cubic HfPtSi in F$\bar{4}$3m, -2% strain applied along the [001] axis by HSE06 hybrid DFT → calculated band gap 1.70 eV
orthorhombic Mg$_{3}$O$_{4}$Zn in Pmm2, 12 GPa by HSE06 hybrid DFT → calculated band gap 3.82 eV
rhombohedral BaCl$_{6}$In$_{2}$Pb in R3 by DD-RSH-CAM → calculated band gap 4.77 eV
Cs2PdBr4 in I4/mmm, on the lattice of Rb2PdBr4 by HSE06 hybrid DFT → calculated band gap 2.85 eV
cubic Ba$_{2}$O$_{6}$RuSc in Fm$\bar{3}$m by HSE06 hybrid DFT (remark: not the ground state) → calculated band gap 1.89 eV
triclinic AlNbW$_{10}$ in P$\bar{1}$ by HISS → calculated band gap 0.00 eV
orthorhombic NbS$_{4}$W in Amm2 by r2SCAN+rVV10 → calculated band gap 0.00 eV
hexagonal AlAuNiZr in P$\bar{6}$m2 by HSEsol → calculated band gap 0.00 eV
LiZrRuSb in F-43m by DD-r2SCANH → calculated band gap 1.76 eV
In2Ga2AlN5 in R3m by TASK → calculated band gap 1.38 eV
BeCd2STe2 in P63mc, on the lattice of BeZn2STe2 by GGA-PBEsol → calculated band gap 0.51 eV
monoclinic GaTe in C2/m, +3% strain applied along the [010] axis by DFT-LDA → calculated band gap 0.62 eV; vs lab value: unstrained GaTe (C2/m): band gap = 1.65 eV (room-temperature photoluminescence peak)
monoclinic Au$_{2}$Br$_{2}$Cl$_{2}$Hg in C2 by GGA-PBEsol → calculated band gap 1.36 eV
Pb2SSeTe2 in C2 by HSE06 hybrid DFT (remark: doubtful: the k-points may have missed a band edge, or a crossing of bands) → calculated band gap 0.19 eV
orthorhombic BiLiRb$_{2}$ in Cmcm by DSH → calculated band gap 1.20 eV
monoclinic Ni$_{5}$Ta in C2/m by r2SCAN+rVV10 → calculated band gap 0.00 eV